formula  space group  system  method  theoretical energy gap [eV]  lab value
CuCdGaS3  P-4  -  hybrid DFT (HSE06)  1.8  -
La16O16ReS8Se3  No. 8  -  hybrid DFT (HSE06)  1.8  -
Ca2Ni7ZnP3  I-4m2  -  hybrid DFT (HSE06)  0.0  -
CMg56N48Si7  No. 22  -  DFT (r2SCAN)  2.2  -
LuCuO3  Pnma  -  hybrid DFT (HSE06)  1.8  -
Hf4N6Zr  No. 63  -  DFT (r2SCAN)  0.0  -
BiLa3S6  No. 148  -  hybrid DFT (HSE06)  3.1  -
calcium metavanadate (CaV2O6)  No. 12  -  hybrid DFT (HSE06)  4.5  -
Ga7NiO28Si8  No. 1  -  hybrid DFT (HSE06)  2.8  -
AlGeRe  No. 107  -  hybrid DFT (HSE06)  0.6  -
AlGa2N3  No. 36  -  hybrid DFT (HSE06)  4.0  AlGa2N3 (alloy, P63mc): band gap = 4.09 eV (film, photoluminescence peak)
O8Ta2Zn3  No. 15  start: r²SCAN  GW (G0W0 from r²SCAN)  5.8  band gap = 4.5 eV (powder, UV-Vis diffuse reflectance)
SSc3Se2  No. 71  -  DFT (PBEsol)  0.0  -
Al2PSb  No. 122  -  hybrid DFT (HSE06)  1.8  -
antiperovskite BrK3O  -  -  hybrid DFT (HSE06)  2.2  -
As2K2Ni  No. 63  -  hybrid DFT (HSE06)  1.4  -
CdMg14Sn  No. 187  -  DFT (r2SCAN)  0.0  -
GeO8Sn3  No. 71  -  evGW0  3.2  -
Br8K2Sr3  No. 12  -  hybrid DFT (HSE06)  5.7  -
Ca3AsP  P21/c  -  hybrid DFT (HSE06)  1.5  -
CuK2Se4Ta  No. 70  -  DFT (r2SCAN)  2.2  -
BaMgO2  P3121  -  G0W0 with spin-orbit coupling  5.5  -
Sn2Te3  No. 166  -  HSE06+D3  0.0  -
In8Cr(PF6)7F6  P1  -  hybrid DFT (HSE06)  2.0  -
CuGaMnS3  No. 8  -  hybrid DFT (HSE06)  2.1  -
corundum-type Mg4Nb2O9  -  -  hybrid DFT (HSE06)  5.3  -
AlKTe2  No. 15  -  DD-RSH-CAM with spin-orbit coupling  3.4  -
delta-TaN  Fm-3m  no spin  DFT (r2SCAN)  0.0  TaN (NaCl type, Fm-3m): band gap = 0 eV (a metal, no gap)
CuPtAsSe2  Cmc21  -  hybrid DFT (HSE06)  0.0  -
chalcopyrite BeP2Sn  -  -  hybrid DFT (HSE06)  1.6  -
chalcopyrite copper aluminum sulfide  -  -  an optimally tuned hybrid with spin-orbit coupling  3.6  band gap = 3.45 eV
Li2Cu4S3  C2/m  -  hybrid DFT (HSE06)  0.9  -